DFT results

| Compound | Space group | Case | Theory | Remark | Result | experiment |
|---|---|---|---|---|---|---|
| ordered ScIn0.5Ga0.5O3 | Cm, No. 8 | - | DFT (r2SCAN) | doubtful | hole mass (harmonic mean over directions) 1.640 m_e | - |
| TiTa | Cmmm, No. 65 | - | PET-MAD-S 1.6 (machine-learned potential) | doubtful: it relaxed to a cell whose proportions differ from the given one's by over 8% | lowest optical phonon at the zone centre (negative if imaginary) 64.51 cm⁻¹ | - |
| L12 Ni3Fe | Pm-3m | - | PW91 | - | elastic constant C12 154.2 GPa; elastic constant C44 124.8 GPa; largest spin moment on one atom 2.847 μB; Poisson's ratio (Hill average) 0.293; longitudinal speed of sound in a polycrystal 6.067 km/s; transverse speed of sound in a polycrystal 3.281 km/s | C12 = 148 GPa (298 K), C44 = 124 GPa (298 K), ordered moment = 2.97 μB (for Fe, neutron diffraction) |
| caesium silver indium chloride double perovskite | Fm-3m, No. 225 | +2% uniaxial strain along [111], other dimensions held | HSE06@PBE | - | calculated smallest direct gap 2.284 eV | - |